Benchmark for Li2TeO4 (P4122)

Lattice constant c. Calculations give 8.335 Å with PBEsol. Measurements give 8.29 Å (diffraction).